DFT results

According to PBEsol, a neutral europium monovacancy in EuZn (P4/mmm) (32-site supercell) has an average outward displacement of the defect's nearest neighbors of -0.002 Å and a maximum host-atom displacement Δr_max of 0.071 Å. According to HSE06, ScTi3 (P6_3/mmc) has a density of states within about 0.4 eV of the Fermi energy of 0.689 states/eV per atom. According to LDA, a two-dimensional (2D) nanosheet of VPt2S3Se3 (Cm) (2L) (remark: doubtful: the smearing may have much effect on the result) has a magnetization M of 0.10 μB per atom. According to PBEsol, a neutral titanium-on-germanium antisite in half-Heusler TiPdGe (24-atom cell, μi = μi(pure element)) has a formation enthalpy of 3.07 eV. At the PBEsol level, a neutral tellurium-on-lead antisite (site 2 of 4) in Pb7SeTe6 (I4/mmm) (28-atom cell, μi = μi(pure element)) (remark: doubtful) shows a formation enthalpy of 1.26 eV. At the PBEsol level, Ta2Fe7NiRh2 (P2_1) (middle dopant pair) shows a d_min(Ni–Ni) of 4.034 Å. According to r²SCAN, Ca2Pd6Ga (C2/m) has an a of 9.715 Å, a cell length b of 5.657 Å and a c of 6.111 Å. At the PET-MAD-S 1.6+D3(BJ) (machine-learned potential) level, Sr3PSb (Pmmn) shows a bulk modulus B0 of 38 GPa. According to HSE12s, wurtzite-derived orthorhombic ZnSnN2(010) (Pna2_1) (10.1 Å thick film) has an IP of 6.16 eV. At the PBEsol level, a (100) film of Rh6CoPt2 (about 11 Å thick (on the ordered crystal's own axes), with Ru for the outermost Rh) shows a density of states within about 0.2 eV of the Fermi energy of 1.523 states/eV per atom, a spin polarization near EF of 3.50 % and a largest local spin magnetic moment μ_spin of 1.776 Bohr magnetons. At the HSE06 level, a neutral interstitial helium atom in Sr5InGa5 (P-6m2) (33-site supercell) shows a density of states within about 0.4 eV of the Fermi energy of 0.431 states/eV per atom. Measurements on YCuTe2 (low-temperature trigonal, P-3m1) find a band gap of 0.6 eV (ceramic). At the DD-r²SCANH level, YCuTe2 (P2/m) shows a theoretical width of the largest electronic gap close to EF of 0.961 eV and a theoretical E_gap (HOMO-LUMO) of 0.961 eV. According to PBEsol, Cr4Fe(010) (C2/m) (8.0 Å thick film) has a density of states within about 0.2 eV of the Fermi energy of 1.209 states/eV per atom, a spin polarization near EF of 10.01 % and a largest local spin magnetic moment μ_spin of 2.013 Bohr magnetons. According to r²SCAN+rVV10, a neutral tantalum-on-molybdenum antisite (next to 6 Se) in Ta2Mo2Se5Te3 (P3m1) (36-site supercell) has a density of states within about 0.4 eV of the Fermi energy of 0.373 states/eV per atom, a spin polarization near EF of -1.64 % and a largest local spin magnetic moment μ_spin of 0.420 Bohr magnetons. According to PET-OMat-S (machine-learned potential), the (11-20) surface of corundum-type V2O3 (R-3c) (9.5 Å film) has a surface energy γ of 1.41 J/m2. At the HSE06 level, a neutral selenium-on-sulfur antisite (site 1 of 2) in Pb6S2SeTe3 (C2) (36-site supercell) shows a theoretical width of the largest electronic gap close to EF of 0.974 eV and a theoretical E_gap (HOMO-LUMO) of 0.974 eV. According to PBEsol, TiMn2Ga5(100) (I4/mmm) (3.8 Å thick film) has a density of states within about 0.2 eV of the Fermi energy of 1.113 states/eV per atom, a spin polarization near EF of -30.44 % and a largest local spin magnetic moment μ_spin of 3.279 Bohr magnetons. According to HISS, Mg4AgCu(100) (I422) (13.0 Å thick film) has a work function Φ of 3.50 eV. At the r²SCAN+D3(BJ)-ATM level, the (11-20) surface of KLiS (P63/mmc) (4.2 Å film) shows an electron affinity χ of 1.17 eV. At the HSE06 level, Lu substituting for Gd in GdTaO4 (P2/c) (1 in 4) shows a theoretical width of the largest electronic gap close to EF of 5.857 eV, a theoretical E_gap (HOMO-LUMO) of 5.857 eV, a total spin magnetic moment of the cell of 21 Bohr magnetons and a largest local spin magnetic moment μ_spin of 6.937 Bohr magnetons. At the r²SCAN level, a neutral indium monovacancy (site 2 of 2) in NiIn2Te4 (I-4) (35-site supercell) shows a density of states within about 0.4 eV of the Fermi energy of 0.715 states/eV per atom. According to HSE06, HgZnTe2(100) (Pmn2_1) (4.4 Å thick film) has a nearest-neighbor distance averaged over all atoms of 2.633 Å, a z_max − z_min of the slab's atomic positions of 2.815 Å and a minimum interatomic distance of 2.580 Å. At the r²SCAN+rVV10 level, In2PAs(11-20) (P-6m2) (9.7 Å thick film) (remark: doubtful) shows a density of states within about 0.2 eV of the Fermi energy of 0.351 states/eV per atom. In the lab, K2O (Fm-3m) shows a volume of 22.22 Å³/atom (diffraction). At the PBEsol level, K2O (P4_2/mnm) shows a volume per atom of 25.4 Å³/atom.